Within r²SCAN, Sb substituting for Si in Li2CdSiO4 (space group Pmn21) (1 in 4) is found to have a lattice constant a of 6.614 Å, a b-axis lattice constant of 5.415 Å, a c-axis length of 5.133 Å, an avg. dopant–NN distance (4 neighbors) of 1.941 Å and a volume change per atom of 5.105 %.
Within rVV10, Hf4VS9Te (space group P3m1) is found to have a lattice constant a of 3.645 Å and a c-axis length of 29.67 Å.
PbTe3 (space group P4/nmm) was studied in r²SCAN (remark: doubtful: the k-mesh, or the interpolation on it, may be too coarse), where its lattice constant a equals 4.497 Å and its c-axis length equals 13.33 Å.
Within r²SCAN, Y4SnTe4 (space group C2/m) is found to have a lattice constant a of 14.63 Å, a b-axis lattice constant of 4.380 Å, a c-axis length of 10.76 Å, a volumetric mass density of 5.477 g/cm³, a mean distance to the closest neighbouring atom of 3.080 Å and a β (conventional cell) of 120.1 deg.
In experiments on InVO4 (C2/m), a = 10.271, b = 9.403, c = 7.038 Å (powder X-ray diffraction, on the paper's own axes). Within r²SCAN, monoclinic indium vanadate (space group C2/m) is found to have a lattice constant a of 10.31 Å, a b-axis lattice constant of 9.429 Å, a c-axis length of 7.058 Å and a β (conventional cell) of 104.8 deg.
Lead-site indium in K2H6PbO6 (space group R-3) (sublattice concentration 1/4) was studied in r²SCAN, where its lattice constant a equals 6.631 Å, its c-axis length equals 12.79 Å, its avg. dopant–NN distance (6 neighbors) equals 2.154 Å and its volume change per atom equals -0.740 %.
Within r²SCAN, iron-site cobalt (13-fold site) in Fe2Si (diiron silicide) (space group P-62m) (sublattice concentration 1/18) is found to have a lattice constant a of 6.369 Å, a c-axis length of 2.934 Å, an avg. dopant–NN distance (13 neighbors) of 2.613 Å and a volume change per atom of -0.497 %.
Hafnium-site zirconium (10-fold site) in Hf4Ni3P8 (space group P-4m2) (x_Zr = 12.5%) was studied in r²SCAN, where its lattice constant a equals 3.578 Å, its c-axis length equals 17.37 Å, its avg. dopant–NN distance (10 neighbors) equals 2.756 Å and its volume change per atom equals 0.345 %.
Tin-site sodium in niggliite (PtSn) (sublattice concentration 1/16) was studied in r²SCAN, where its lattice constant a equals 4.136 Å, its c-axis length equals 5.489 Å, its avg. dopant–NN distance (6 neighbors) equals 2.876 Å and its volume change per atom equals 0.174 %.
Sodium-site mercury (site 3 of 3) in Na3InCl6 (space group R3) (sublattice concentration 1/9) was studied in HSE, where its lattice constant a equals 6.943 Å, its c-axis length equals 18.60 Å, its avg. dopant–NN distance (6 neighbors) equals 3.041 Å and its volume change per atom equals 1.740 %.
Nickel-site platinum in L12 Ni3Fe (space group Pm-3m) (sublattice concentration 1/24) was studied in GGA-PBEsol, where its lattice constant a equals 3.507 Å, its avg. dopant–NN distance (12 neighbors) equals 2.529 Å and its volume change per atom equals 1.682 %.
Zr2Pt2GaAl (space group Amm2) was studied in r²SCAN, where its lattice constant a equals 5.945 Å, its b-axis lattice constant equals 4.474 Å, its c-axis length equals 7.758 Å, its volumetric mass density equals 10.77 g/cm³, its mean distance to the closest neighbouring atom equals 2.706 Å and its average distance from Pt to its 11 nearest neighbors equals 2.872 Å.
Within HSE, K2CdSnS4 (space group C2) is found to have a lattice constant a of 9.595 Å, a b-axis lattice constant of 9.203 Å, a c-axis length of 7.147 Å and a β (conventional cell) of 131.9 deg.
Within r²SCAN, Bi substituting for Zn in Zn2SiO4 (space group I-42d) (1 in 8) is found to have a lattice constant a of 7.251 Å, a c-axis length of 6.375 Å, an avg. dopant–NN distance (4 neighbors) of 2.316 Å and a volume change per atom of 5.751 %.
Cadmium-site indium (site 2 of 4) in Cd4GeSe6 (space group Cc) (sublattice concentration 1/16) was studied in r²SCAN, where its lattice constant a equals 13.06 Å, its b-axis lattice constant equals 7.481 Å, its c-axis length equals 13.04 Å, its avg. dopant–NN distance (4 neighbors) equals 2.771 Å and its volume change per atom equals 0.371 %.
Li substituting for Pd (next to 4 Ag and 8 Pd) in Pd4Ag (space group C2/m) (1 in 28) was studied in r²SCAN, where its lattice constant a equals 4.821 Å, its b-axis lattice constant equals 13.96 Å, its c-axis length equals 2.780 Å, its avg. dopant–NN distance (12 neighbors) equals 2.768 Å and its volume change per atom equals -0.381 %.
Antimony-site tin (site 1 of 2) in Pd12InSb3 (space group P4/mmm) (sublattice concentration 1/6) was studied in r²SCAN, where its lattice constant a equals 4.013 Å, its c-axis length equals 16.02 Å, its avg. dopant–NN distance (12 neighbors) equals 2.830 Å and its volume change per atom equals -0.250 %.
Within r²SCAN, gallium-site magnesium in InGaAl2O6 (space group R3m) (sublattice concentration 1/4) is found to have a lattice constant a of 3.153 Å, a c-axis length of 36.21 Å, an avg. dopant–NN distance (5 neighbors) of 1.997 Å and a volume change per atom of 0.926 %.
Aluminum-site zinc in Nb3Al2C (space group P4_132) (x_Zn = 6.25%) was studied in r²SCAN, where its lattice constant a equals 7.092 Å, its avg. dopant–NN distance (12 neighbors) equals 2.872 Å and its volume change per atom equals -0.115 %.
Zr2GaC (space group R-3m) was studied in r²SCAN, where its lattice constant a equals 3.333 Å, its c-axis length equals 21.03 Å, its volumetric mass density equals 6.507 g/cm³, its mean distance to the closest neighbouring atom equals 2.467 Å and its shortest nearest-neighbor distance equals 2.307 Å.
Te substituting for Se in HgZnSSe (space group P2221) (25% Te) was studied in HSE, where its lattice constant a equals 5.830 Å, its b-axis lattice constant equals 5.909 Å, its c-axis length equals 5.833 Å, its avg. dopant–NN distance (4 neighbors) equals 2.670 Å and its volume change per atom equals 2.874 %.
Within r²SCAN, TaNb2B4 (space group Immm) is found to have a lattice constant a of 3.140 Å, a b-axis lattice constant of 3.296 Å, a c-axis length of 14.08 Å, a volumetric mass density of 9.347 g/cm³, a mean distance to the closest neighbouring atom of 2.067 Å and an average distance from Ta to its 12 nearest neighbors of 2.460 Å.
SrPd2Au4 (space group I4/mmm) was studied in r²SCAN, where its lattice constant a equals 7.029 Å and its c-axis length equals 5.432 Å.
Sr2RhPtN (space group P4/mmm) was studied in r²SCAN, where its lattice constant a equals 5.345 Å and its c-axis length equals 3.730 Å.